{"formula": "tetragonal barium iridium phosphide (BaIr₂P₂)", "sg": "I4/mmm", "xc": "DFT (r2SCAN)", "V/N [Å3/atom]": 20, "expt.": "volume 19.58 Å³/atom (diffraction)"}
{"formula": "tetragonal CrMnCo₄GaSn", "sg": "P4/mmm", "xc": "DFT (r2SCAN)", "heat of formation [eV/atom]": -0.1}
{"formula": "monoclinic gallium aluminum telluride (GaAl₅Te₉)", "sg": "Cm", "xc": "DFT (r2SCAN)", "theoretical smallest valence-to-conduction band separation at the same k-point [eV]": 1.17, "theoretical band gap including spin-orbit coupling [eV]": 0.96}
{"formula": "Cs2HfGe3O9", "sg": "P212121", "case": "(010) surface", "xc": "DFT (r2SCAN)", "E_surf [J/m²]": 0.6}
{"formula": "YNbCo2Sb2", "sg": "P-4m2", "xc": "DFT (r2SCAN)", "ρ [g/cc]": 7.94, "decomposition energy ΔE_d (compound minus competing phases) [meV per atom]": 82, "cohesive energy [eV/atom]": 4.75}
{"formula": "triclinic Pd₈O₄BrCl₇", "sg": "P1", "xc": "DFT (r2SCAN)", "heat of formation [eV/atom]": -0.6}
{"formula": "tetragonal SrCoSiH", "sg": "P4/nmm", "xc": "DFT (r2SCAN)", "V/N [Å3/atom]": 17}
{"formula": "NiP", "sg": "P63/mmc", "xc": "DFT (r2SCAN)", "heat of formation [eV/atom]": -0.4}
{"formula": "hexagonal copper scandium sulfide (CuScS₂)", "sg": "P6₃mc", "xc": "DFT (r2SCAN)", "V/N [Å3/atom]": 18, "expt.": "CuScS2 (P3m1): volume 18.40 Å³/atom (diffraction)"}
{"formula": "TiGe2O6", "sg": "P42/mnm", "xc": "r2SCAN with the gap of HSE06, with independent particles", "largest principal refractive index in the long-wavelength limit": 2.20, "Wemple–DiDomenico oscillator energy [eV]": 8.4}
{"formula": "trigonal calcium platinum hydride (Ca₂PtH₂)", "sg": "P3̄m1", "xc": "hybrid DFT (HSE06)", "magnetic moment per atom [μB/atom]": 0.0}
{"formula": "rhombohedral indium iridium oxide (In₆IrO₁₂)", "sg": "R3̄", "xc": "hybrid DFT (HSE06)", "theoretical energy band gap [eV]": 1.9}